Within GW (G₀W₀@r²SCAN), Ca2 O3 Zn1 (P-3m1) is found to have a calculated E<sub>gap</sub> of 5.1 eV.
Hf1 Mo3 N4 (C2/m) was studied in r²SCAN, where its calculated E<sub>gap</sub> equals 0.0 eV.
Ge2 Si3 Sn2 (R3m) (-0.8% (0001) biaxial strain) was studied in PBEsol, where its calculated E<sub>gap</sub> equals 0.0 eV.
In experiments on unstrained Li3VO4 (Pmn21), the optical gap is 3.87 eV (single crystal, UV-visible transmission edge). Li<sub>3</sub>VO<sub>4</sub> (lithium orthovanadate) (P2/c) (-3% strain along the [010] axis, no transverse cell relaxation) was studied in mBEEF, where its calculated E<sub>gap</sub> equals 2.7 eV.
Within rVV10, Al1 In1 Mg1 Te4 (I-4) is found to have a calculated E<sub>gap</sub> of 1.1 eV.
Ca1 S4 V2 (Pnma) was studied in MS-PBEl, where its calculated E<sub>gap</sub> equals 0.0 eV.
Within HSE06, Ac1 In1 O1 S2 (P4/nmm) is found to have a calculated E<sub>gap</sub> of 2.5 eV.
Within evGW@r²SCAN, Na2 Nb1 O4 Tl1 (I-42m) is found to have a calculated E<sub>gap</sub> of 5.5 eV.
C<sub>10</sub>H<sub>9</sub>BrClNO<sub>2</sub> (P2<sub>1</sub>) (at p = 2 GPa) was studied in r²SCANh, where its calculated E<sub>gap</sub> equals 4.8 eV.
TaS<sub>2</sub> (tantalum(IV) sulfide) (Pa-3) was studied in HSE06+D3(BJ), where its calculated E<sub>gap</sub> equals 0.0 eV.
Within evGW@r²SCAN, Mg2PbZnTe4 (Cm) (on the lattice of Mg2CdZnTe4) is found to have a calculated E<sub>gap</sub> of 1.3 eV.
Cu1 O8 S2 Sc1 (C2/m) was studied in HSE06, where its calculated E<sub>gap</sub> equals 4.2 eV.
Within v2-sregTM, Nb1 Se3 Sn2 Te3 (P3m1) is found to have a calculated E<sub>gap</sub> of 0.0 eV.
C<sub>8</sub>H<sub>26</sub>Al<sub>2</sub>N<sub>4</sub> (P-1) (-1% (001) biaxial strain) was studied in r²SCAN+D3(BJ), where its calculated E<sub>gap</sub> equals 4.1 eV.
Cs1 F6 Hg1 In1 (P312) was studied in SCAN0, where its calculated E<sub>gap</sub> equals 6.0 eV.
Within QSGW, F1 H1 Hg1 O1 (Pmn2<sub>1</sub>) (in the HCdOF lattice) is found to have a calculated E<sub>gap</sub> of 3.2 eV.
Within WC, Cd8 Cu1 (C2/m) is found to have a calculated E<sub>gap</sub> of 0.0 eV.
Within OFR2, Al3 Ni2 Ru4 Ti3 (P-3m1) (P-3m1 configuration, 67% heteroatomic pairs) is found to have a calculated E<sub>gap</sub> of 0.0 eV.
Within B3LYP, Be1 Pb3 S4 (I-42m) (in the BeHg<sub>3</sub>S<sub>4</sub> lattice) is found to have a calculated E<sub>gap</sub> of 0.2 eV.
Within revTPSS, ScOI (scandium oxyiodide) (C2/m) is found to have a calculated E<sub>gap</sub> of 2.1 eV.
Measurements on FeAs (Pnma) find a band gap of 0 eV (metallic, no gap). FeAs (I41md) was studied in N12-SX, where its calculated E<sub>gap</sub> equals 0.0 eV.
Within PBEsol, Ba1 Bi1 Br1 Ca1 (R-3m) is found to have a calculated E<sub>gap</sub> of 1.8 eV.
Measurements on unstrained Si (Cmcm) find a band gap of 1.29 eV (powder, optical absorption edge). Within HSE06, open-framework Si (Si24) (Cmcm) (+1.6% uniaxial strain along [001], other dimensions held) is found to have a calculated E<sub>gap</sub> of 1.1 eV.
Within HSEsol+SOC, Fr2ZnCdAs2 (P-6m2) (+1% biaxial strain in the (0001) plane) (remark: doubtful: so small a gap may close between the k-points) is found to have a calculated E<sub>gap</sub> of 0.0 eV.
Bi1 P3 Y4 (Pm-3m) (at p = 1 GPa) was studied in SOGGA, where its calculated E<sub>gap</sub> equals 0.0 eV.
Within LDA+U, ordered PbZr<sub>0.5</sub>Ti<sub>0.5</sub>O<sub>3</sub> (P4/mmm) is found to have a calculated E<sub>gap</sub> of 2.0 eV.
CoSb2-type iridium pernitride (uniaxial strain ε = +1% along [010]) was studied in PBEsol, where its calculated E<sub>gap</sub> equals 0.4 eV.
Within HSE06, Br1 Cl1 Ge1 (C2/m) is found to have a calculated E<sub>gap</sub> of 3.3 eV.
Ba1 Fe1 La1 Nb1 O6 (I-4) was studied in r²SCAN, where its calculated E<sub>gap</sub> equals 0.0 eV.
Within HSE06, double perovskite La<sub>2</sub>FeCoO<sub>6</sub> (R-3) (uniaxial strain ε = -0.75% along [0001]) is found to have a calculated E<sub>gap</sub> of 3.0 eV.
ordered Ta<sub>0.5</sub>Nb<sub>0.5</sub>Pt<sub>2</sub> (P-3m1) was studied in HISS, where its calculated E<sub>gap</sub> equals 0.0 eV.
Within HSE06+D3(BJ), C10H12Br2CuN4O2 (P-1) (at 1 GPa) is found to have a calculated E<sub>gap</sub> of 2.5 eV.